Calculated properties

[r²SCAN] ZrTi2AgN in P4/mmm, +2% uniaxial strain along [110], other dimensions held: average nearest-neighbor distance ⟨dNN⟩ = 2.291 Å, min. Ag–1NN distance = 2.937 Å, maximum first-shell Ag–neighbour separation r_max = 3.058 Å
[PET-OMat-S (machine-learned potential)] tantalum(V) oxide in Pmmn, -2% biaxial strain in the (001) plane: ΔE vs. the undeformed cell = 16.84 meV per atom, ⟨σ∥⟩ (tension positive) = -9.488 GPa
[PET-MAD-S 1.6 (machine-learned potential)] Nb in Im-3m: volume per atom = 18 Å³ per atom [expt.: volume = 17.98 Å³/atom (diffraction)]
[r²SCAN] Cd5ZnSe3STe2 in Cm: volume per atom = 29 Å³ per atom
[PBEsol] SrIn2O4 in P21: lowest Γ-point phonon frequency excluding acoustic modes (imaginary reported as negative) = 42.68 cm^-1, mean high-frequency relative permittivity = 4.522, isotropically averaged refractive index n(λ → ∞) = 2.126
[r2SCAN+D4] AgAsO3 in C2/m (remark: doubtful): directional harmonic mean hole mass ⟨1/mh*⟩⁻¹ = 1.011 m0
[rVV10] Y4O4I3Br in Cm: electron effective mass = 1.21 m0
[HSE06] Fr2CaCl4 in I4/mmm: calculated minimum direct band gap = 6.168 eV
[rMS-RPBEl] NbCu2 in I4/mmm (remark: doubtful): ⟨vF⟩ = 5.154 10⁵ m/s
[PBEsol] ordered LiIn0.5Al0.5Se2 in I-4: K0 = 36 GPa
[PET-OMat-S (machine-learned potential)] InB3N4 in P-43m: K0 = 254 GPa
[HSE06] AlMo4 in I4/m: volume per atom = 15 Å³ per atom
[DSH] InGaSSe2 in Cc: calculated minimum direct band gap = 3.160 eV
[PET-OMat-S (machine-learned potential)] RbTlCuAuI4 in C2, -0.5% uniaxial strain along [100] (remark: without LO-TO splitting): maximum zone-center phonon frequency (no LO-TO splitting) = 242 cm^-1
[PET-OMat-S+D3(BJ) (machine-learned potential)] ordered Mg0.25Hg0.25Zn0.5S in I-42m: Voigt–Reuss–Hill shear modulus = 22.82 GPa, E_VRH = 61.39 GPa, C11 = 81.65 GPa, C12 = 56.15 GPa, C13 = 57.59 GPa, C33 = 89.39 GPa
[r²SCAN] HfTiInN in P-3m1: resistivity ρ at 300 K = 36 micro-ohm cm